Simulation summary

With PBEsol, we obtain for CaGa2Si2 (No. 194) a volume per atom of 20.3 Å³/atom.
As measured, unstrained Si (Fd-3m) has a volume of 20.02 Å³/atom (diffraction). With PBEsol, we obtain for open-framework Si (Si24) (uniaxial [010] strain of -0.8%) a volume per atom of 21.5 Å³/atom.
With LDA, we obtain for InGaAs2O8 (P-1) a directionally averaged hole effective mass (harmonic mean) of 1.742 m0.
Calculations on Rb2NaInF6 (No. 87) with LDA (remark: doubtful) yield a directionally averaged hole effective mass (harmonic mean) of 3.543 m0.